First-principles data

Compound & Symmetry & System & Theory & Result & experiment \\
\hline
IrWB₄ & Pmma & - & r2SCAN meta-GGA & G-modulus 217.4 GPa; modulus of elasticity 531 GPa & - \\
Hg₂RbF₆ & P4/mmm & - & r2SCAN meta-GGA & V/N 19.0 Å3/atom & - \\
SbAsCl₃F₅ & P2₁/m & - & r2SCAN+D4 & calculated E_g (direct) 3.83 eV & - \\
FeSO4 & P42/mmc & - & r2SCAN+U & calculated E_g (direct) 3.43 eV & - \\
LiSi2N3 & Cmc21 & - & r2SCAN meta-GGA & formation energy from the elements -1.32 eV per atom & - \\
Li5SiN3 & C2221 & - & HSE06 hybrid DFT & calculated VBM–CBM gap 4.44 eV & - \\
half-Heusler BeLiAs & - & - & HSE06 hybrid DFT & net spin moment 0.00 μB/atom & - \\
Mn₂O₄H & P2₁ & - & r2SCAN+U+rVV10 & crystal density 4.78 g cm⁻³; energy relative to competing phases 33 meV atom⁻¹; N(E_F) 0.15 per eV per atom & - \\
SrAg₂SiS₄ & I4̄2m & - & HSE06 hybrid DFT & net spin moment 0.00 μB/atom & - \\
VCr₂O₆ & Cm & - & r2SCAN+U & largest local moment 2.14 μ_B; net magnetization 0.67 T; magnitude of the spin polarization at the Fermi level 100 %; energy advantage of parallel spin alignment over the best alternative arrangement 20 meV per magnetic atom & - \\
FeLiF₄ & P3₁21 & - & r2SCAN+U & crystal density 2.62 g cm⁻³; energy relative to competing phases 144 meV atom⁻¹ & - \\
Cs4EuSi2Se6 & C2 & - & DFT (PBE) & V/N 36.4 Å3/atom & - \\
InPtY & Pnma & - & DFT (PBE) & V/N 22.2 Å3/atom & - \\
Cs₂Pt (cesium platinide) & P6₃/mmc & spin-unpolarized & r2SCAN meta-GGA & V/N 38.0 Å3/atom & - \\
Fe₂Co₂Mg₃O₈ & C2/m & - & r2SCAN+U & formation energy from the elements -2.05 eV per atom & - \\
Cu2FeI4 & I-42m & - & r2SCAN+rVV10 & current spin polarization along the optimal direction 0.0 %; maximal altermagnetic spin-splitting energy 0.00 eV; mean altermagnetic band splitting 0.000 eV & - \\
Sr3Mn2Sb2Te2 & R3m & - & HSE06 hybrid DFT & calculated VBM–CBM gap 1.13 eV & - \\
GaNi₂MnH & P4/mmm & - & r2SCAN meta-GGA & largest local moment 3.01 μ_B; net magnetization 0.00 T; magnitude of the spin polarization at the Fermi level 0.0 %; energy advantage of parallel spin alignment over the best alternative arrangement -49 meV per magnetic atom & - \\
HfMgF₆ & R3̄ & - & r2SCAN meta-GGA & crystal density 4.40 g cm⁻³; energy relative to competing phases -10 meV atom⁻¹; cohesive energy E_c 5.66 eV per atom & - \\
TlZr₃ & Pm3̄n & (100) facet & r2SCAN meta-GGA & electron work function 3.45 eV & - \\
Sc₂BiSe₃Br₃ & P2₁/m & - & HSE06 hybrid DFT & calculated VBM–CBM gap 2.46 eV & - \\
Ni₄ScB₂ & P4₂/mnm & - & r2SCAN meta-GGA & occupied Ni d-state mismatch relative to palladium 0.23 eV & - \\
FeNiOF₃ & Pmn2₁ & - & r2SCAN+U & crystal density 4.69 g cm⁻³; energy relative to competing phases 2 meV atom⁻¹ & - \\
Ni3TeO6 & R-3 & - & r2SCANh & calculated E_g (direct) 3.32 eV; crystal density 6.19 g cm⁻³ & Ni3TeO6 (R3): optical gap = 2.6 eV (roughly, the onset of strong interband transitions, at 4.2 and 300 K, from optical transmittance, on a single crystal) \\